Calculated properties

Within DFT-r2SCAN, Hf2CdN (space group P63/mmc) is found to have a formation energy from the elements of -1.0 eV atom⁻¹. Within the study of doping limits (r2SCAN, against HSE06's band edges), BaWN3 (space group P21/c, No. 14) is found to have an upper limit of the Fermi level under n-type doping, measured down from the CBM of 0.36 eV, a p-type Fermi-level pinning energy above the valence-band maximum of 0.49 eV and a higher of the two doping limits, each measured into the gap from its band edge of 0.49 eV. Hf2Mn3Ni (space group R-3m, No. 166) was studied in DFT-r2SCAN, where its magnetization M equals 1.3 μ_B/atom. Ti6NbRh5 (space group Immm) (compare: mixture) was studied in DFT (LDA), where its DFT-LDA atomic volume equals 14.28 Å³ per atom and its LDA formation energy equals -0.697 eV atom⁻¹. Within DFT-r2SCAN, Hf3SnO8 (space group P2, No. 3) is found to have a D_calc of 8.90 g/cm3, an energy above the lowest-energy combination of other phases of 34 meV per atom and an E_coh of 7.04 eV atom⁻¹. Within DFT-r2SCAN, Na4MgF6 (space group R-3c, No. 167) is found to have a cell volume per atom of 12 Å³ per atom. A (110)-oriented surface of VMo2O6 (space group P42/mnm, No. 136) was studied in DFT-r2SCAN, where its γ_surf equals 0.9 J/m^2. An interstitial nickel atom (Ni_i) in In2Al4O9 (space group P-3c1, No. 165) was studied in DFT-r2SCAN, where its effective volume of one added nickel atom equals 23.0 Å^3 and its change in total cell magnetisation on addition of one nickel atom equals 1.06 μB. Within r2SCAN+U, Fe4Ti2O9 (space group P1, No. 1) is found to have a magnetization M of 0.0 μ_B/atom. Within DFT-HSE06, Ba2LuBiO6 (space group R-3, No. 148) is found to have a calculated E_g^dir of 3.52 eV and a calculated E_gap with SO coupling of 3.38 eV. Within DFT-r2SCAN, orthorhombic YMnO3 (space group Pnma) is found to have a cell volume per atom of 11 Å³ per atom. Measurements on YMnO3 (P63cm) find a volume of 12.52 Å³/atom (200 K, diffraction). LiPd2Bi (space group Fm-3m) was studied in DFT-r2SCAN, where its shear modulus G equals 17 GPa and its Young's modulus equals 47 GPa. Within r2SCAN+rVV10, an interstitial copper atom (Cu_i) in VTe4 (space group P4/mcc, No. 124) is found to have a single-atom copper binding energy in the host of -0.46 eV, an effective volume of one added copper atom of 15.1 Å^3 and a change in total cell magnetisation on addition of one copper atom of 0.00 μB. Within DFT-r2SCAN, BaMg11Al (space group C2/m, No. 12) is found to have a shear modulus G of 26 GPa and a Young's modulus of 64 GPa. Within DFT-PBEsol, YbAu2In (space group Fm-3m) is found to have a shear modulus G of 22 GPa and a Young's modulus of 62 GPa. Within DFT-r2SCAN, the (111) surface of Ni2Si (space group I4/mmm) (no spin) is found to have a γ_surf of 1.6 J/m^2. Within r2SCAN+rVV10, Ti2ON2 (space group Cmc21, No. 36) is found to have a shear modulus G of 30 GPa and a Young's modulus of 80 GPa. La6WO12 (space group R-3, No. 148) was studied in r2SCAN+rVV10, where its formation energy from the elements equals -3.5 eV atom⁻¹. Experiment gives La6WO12 (phase not stated) a formation enthalpy of -6412 kJ/mol. ordered ZnTe0.75S0.25 (space group P-43m, No. 215) was studied in DFT-r2SCAN, where its incompressibility equals 55 GPa. A (100)-oriented surface of Ac2S3 (space group Pnma, No. 62) was studied in DFT-r2SCAN, where its VBM depth below vacuum equals 6.0 eV. Within DFT-r2SCAN, a (10-10)-oriented surface of Y3Pd2 (space group R-3, No. 148) is found to have a γ_surf of 1.1 J/m^2. Within DFT-r2SCAN, a (112)-oriented surface of La2Pd5Cu5 (space group Cmmm, No. 65) is found to have a γ_surf of 1.5 J/m^2. ScHf (space group P-6m2) was studied in DFT-r2SCAN, where its shear modulus G equals 51 GPa and its Young's modulus equals 127 GPa. Within band alignment in G0W0 (on r2SCAN's bands), a (10-14)-oriented surface of CsTlO2 (space group R-3m, No. 166) (atoms: as cut, against: GaAs) is found to have an E_vac − E_VBM at the G0W0 level of 5.54 eV, a G0W0 electron affinity of 3.35 eV, a G0W0 conduction band offset relative to GaAs of 0.81 eV, a G0W0 hole injection barrier from GaAs of -0.20 eV and a limiting band-offset barrier for carriers from GaAs (G₀W₀) of -0.20 eV. A neutral vacancy on the copper sublattice (VCu) in CsNd2CuSe4 (space group Cmcm, No. 63) (Cu-rich) was studied in DFT-r2SCAN, where its defect formation energy equals 0.8 eV. HfTe3 (space group P21/m, No. 11) was studied in r2SCAN+D4, where its incompressibility equals 30 GPa. When it is measured, the bulk modulus is 45.3 GPa (295 K, high-pressure synchrotron powder diffraction). Sm3Cu3Sb4 (space group I-43d, No. 220) was studied in DFT-HSE06, where its formation energy from the elements equals -0.9 eV atom⁻¹. SrMg31Ru32P32 (space group Cm) was studied in DFT-r2SCAN, where its magnetization M equals 0.0 μ_B/atom. Ca7Pt24SnO48 (space group Cmmm, No. 65) was studied in DFT-r2SCAN, where its incompressibility equals 206 GPa. BeZn7In8P8S8 (space group P1, No. 1) was studied in DFT-HSE06, where its calculated E_gap with SO coupling equals 1.67 eV, its D_calc equals 4.31 g/cm3 and its energy above the lowest-energy combination of other phases equals 86 meV per atom. ScCo (space group Pm-3m) was studied in DFT-r2SCAN, where its D_calc equals 5.58 g/cm3, its energy above the lowest-energy combination of other phases equals -78 meV per atom, its E_coh equals 4.67 eV atom⁻¹ and its D(E_F) equals 0.29 per eV per atom. Within DFT-r2SCAN, Ca2Nb2O7 (space group P21/c) is found to have a D_calc of 3.87 g/cm3 and an E_coh of 6.44 eV atom⁻¹. Experiment gives Ca2Nb2O7 (phase not stated) a density of 4.496 g/cm³ (from XRD lattice parameters).